Computed values

compound, space group, case, method, remark, result, experiment
CoAg2Cu, P-6m2, +0.5% biaxial strain in the (0001) plane, PET-OMat-S (machine-learned potential), -, cell volume per atom 14.8 A^3/atom, -
AlGa5P6, Cm, +1% biaxial strain in the (100) plane, GLLB-SC, -, theoretical lowest direct bandgap 2.520 eV, -
LaY, P3m1, +1.5% shear strain between [1-100] and [11-20], GGA-PBE, -, theoretical band-gap energy 0.00 eV, "unstrained LaY (phase not stated): band gap 0 eV (a metal, no gap)"
ZrSnO4, P-4m2, -, SevenNet-l3i5 (machine-learned potential), -, E_form -2.39 eV atom⁻¹, -
Hf2Nb2CN3, Pm, -0.75% biaxial strain in the (001) plane, DFT-LDA, -, "near-Fermi-level density of states (DOS, window half-width ≈ 0.2 eV) 0.278 states/eV per atom", -
zinc-blende boron phosphide, F-43m, -, PBE+D3(BJ), -, average high-frequency dielectric constant 9.149, electronic permittivity 8.2 (zinc-blende)
boron nitride, P-6m2, -, non-SCC DFTB (tight binding), -, "near-Fermi-level density of states (DOS, window half-width ≈ 0.2 eV) 0.304 states/eV per atom; mean Fermi velocity ⟨vF⟩ 4.005 10⁵ m/s; energy relative to wurtzite 2426 meV per atom", -
lead titanate, R3m, -, r2SCAN meta-GGA, -, cell volume per atom 12.5 A^3/atom, "PbTiO3 (P4mm): volume 12.66 Å³/atom (90 K, diffraction)"
cubic BaBiO3, Fm-3m, -, r2SCAN meta-GGA, doubtful: it includes the strain energy of another functional's geometry, E_form -2.01 eV atom⁻¹, -
LiPt7, Fm-3m, -, LAK, -, "near-Fermi-level density of states (DOS, window half-width ≈ 0.2 eV) 1.078 states/eV per atom", -
lead iron tantalate, P4/mmm, -, GGA-PBEsol, not the ground state, cell volume per atom 12.5 A^3/atom, -
Ge3Si5, Cm, +2% uniaxial strain along [100], GGA-PBEsol, -, a 13.18 Å; length of lattice vector b 3.893 Å; cell length c 6.723 Å; crystallographic density Dx 3.507 g/cm^3; ⟨dNN⟩ 2.373 Å; smallest first-neighbour distance of silicon 2.348 Å, -
TiGeO4, Cmmm, at 5 GPa, GGA-PBEsol, -, theoretical lowest direct bandgap 1.247 eV, -
BaAl2SnO6, R32, -, SevenNet-l3i5+D3(BJ) (machine-learned potential), -, min. optical phonon freq. at Γ (imag. as negative) -223.5 cm⁻¹, -
CaZn2As2, P-3m1, -, GGA-PBE, -, cell volume per atom 21.4 A^3/atom, volume 21.03 Å³/atom (diffraction)
magnesium oxide, -, +2.4% biaxial strain in the (111) plane, HSE06@PBE, -, theoretical lowest direct bandgap 5.694 eV, "unstrained MgO (rock salt, Fm-3m): band gap 7.83 eV"
CuGaAsCl, I212121, -, PBE+D2, doubtful: it includes the strain energy of another functional's geometry, E_form -0.22 eV atom⁻¹, -
cubic CaVO3, -, -, GGA-PBE, -, theoretical band-gap energy 0.00 eV, -
PtPd2NiSi4, Pm, -1.6% biaxial strain in the (001) plane, PW91, -, cell volume per atom 14.4 A^3/atom, -
GeSi5N8, Pm, +1.5% biaxial strain in the (001) plane, MACE-MPA-0+D3(BJ) (machine-learned potential), -, strain energy per atom 6.454 meV per atom; average in-plane stress (tensile positive) 6.294 GPa, -
AgCl, Pm-3m, -, r2SCAN meta-GGA, doubtful: it includes the strain energy of another functional's geometry, energy relative to the rock-salt phase 120.5 meV per atom, -
Co2Hf3Sn4, Cm, -, GGA-PBE, -, net spin moment 0.00 μB per atom, -
Pt2NCl, P-4m2, -1.6% biaxial strain in the (001) plane, PET-OMat-S (machine-learned potential), without LO-TO splitting, maximum zone-center phonon frequency (no LO-TO splitting) 715 cm⁻¹, -
fluorite magnesium fluoride, -, -, revPBE, -, cell volume per atom 10.7 A^3/atom, MgF2 (P42/mnm): volume 10.87 Å³/atom (diffraction)